Simulation summary

Crystal; Symmetry; Case; experiment; Functional; Result
Ag1 In1 S1 Se1; I2₁2₁2₁; temperature: 300; -; PET-MAD, anharmonic (SCPH), on a structure that the potential relaxed and DFT didn't; "lowest static frequency in the superlattice at 300 K by SCPH in a learned potential 12 cm⁻¹; static frequency of the softest mode that doubles the cell at 300 K by SCPH in a learned potential 21 cm⁻¹; static frequency of the lowest optical mode at Γ, if it's polar, at 300 K by SCPH in a learned potential 12 cm⁻¹; anharmonicity σ, with zero-point motion, at 300 K by SCPH in a learned potential 0.31; vibrational free energy at 300 K by SCPH in a learned potential -47.6 meV per atom; temperature from which it is stable by SCPH in a learned potential 130 K"
F4 Li2 V1; Imma; -; -; r2SCAN+U; formation energy -3.08 eV per atom
Co1 Nb1 Ta1; Fmmm; -; -; r2SCAN meta-GGA; "shear modulus 73 GPa; Young's modulus 199 GPa"
Sr2CaUO6; P21/c; -; -; r2SCAN meta-GGA; "lattice thermal conductivity along a at 300 K by the Boltzmann equation in r2SCAN 3.15 W/(m K); lattice thermal conductivity along b at 300 K by the Boltzmann equation in r2SCAN 2.73 W/(m K); lattice thermal conductivity along c at 300 K by the Boltzmann equation in r2SCAN 2.91 W/(m K); free path beyond which half of the heat is carried at 300 K by the Boltzmann equation in r2SCAN 38.6 nm; mean lattice thermal conductivity with one isotope of each element at 300 K by the Boltzmann equation in r2SCAN 2.96 W/(m K); share of the heat-carrying phonons' scattering that is by four-phonon collisions at 300 K by the Boltzmann equation in r2SCAN 14.0 %"
beta-PtO2; Pnnm; -; PtO2 (Pa-3): bulk modulus 314 GPa; r2SCAN meta-GGA; bulk modulus 237 GPa
Al1 Cr1 O8 W2; Cm; temperature: 300; -; Boltzmann equation in r2SCAN+U; "mean width of the phonons, as a share of their frequency, at 300 K by the Boltzmann equation in r2SCAN+U 1.25 %; share of the lattice thermal conductivity that is tunnelling between modes at 300 K by the Boltzmann equation in r2SCAN+U 2.10 %"
CdSiP₂ chalcopyrite; -; -; -; perturbation theory (r2SCAN); electronic permittivity, as AMSET was given it 9.6
Ca1 F6 Pt1; R3̄; -; -; r2SCAN meta-GGA; calculated least direct gap 3.25 eV